compound, symmetry, system, theory, result, expt.
ordered PbSe0.5Te0.5, "Pm, No. 6", -, r2SCAN, lattice parameter a 7.787 Å; lattice parameter b 4.495 Å; unit-cell parameter c 11.05 Å, -
ordered Mg0.875Zn0.125O, "Cmmm, No. 65", -, r2SCAN, lattice parameter a 5.949 Å; lattice parameter b 11.90 Å; unit-cell parameter c 4.205 Å, -
LaAlO3, "I4/mcm, No. 140", -, PBE, lattice parameter a 5.396 Å; unit-cell parameter c 7.684 Å; calculated density 6.349 g cm⁻³; mean nearest-neighbor separation 2.045 Å; shortest interatomic contact 1.921 Å, "LaAlO3 (pseudocubic perovskite, R-3c): density = 6.51 g/cm³ (single crystal, 298 K)"
B11 ZrAg, P4/nmm, "Pd substituting for Ag, 1 in 16", r2SCAN, "lattice parameter a 3.477 Å; unit-cell parameter c 6.589 Å; doped-site bond distance d_avg, averaged over the 14 nearest neighbours 3.107 Å; relative change in volume per atom -0.455 %", -
ordered ZnS0.5Se0.5, "P-4m2, No. 115", "Al-on-Zn substitution (next to 4 S), 1 out of 16", r2SCAN, "lattice parameter a 3.937 Å; unit-cell parameter c 11.04 Å; doped-site bond distance d_avg, averaged over the 4 nearest neighbours 2.297 Å; relative change in volume per atom 1.431 %", -
GaAlO3, "R32, No. 155", -, r2SCAN, lattice parameter a 4.882 Å; unit-cell parameter c 13.22 Å; calculated density 5.284 g cm⁻³; mean nearest-neighbor separation 1.894 Å; mean nearest-neighbour (NN) distance of aluminum for a coordination number of 6 1.922 Å, -
ordered Cd0.5Hg0.5Se0.5Te0.5, "R3m, No. 160", -, PBEsol, lattice parameter a 4.468 Å; unit-cell parameter c 21.87 Å, -
Fe2AlB2 MAB phase, -, -, PBE, lattice parameter a 2.915 Å; lattice parameter b 11.02 Å; unit-cell parameter c 2.852 Å, "a = 2.926, b = 11.032, c = 2.868 Å (powder XRD, on the paper's own axes)"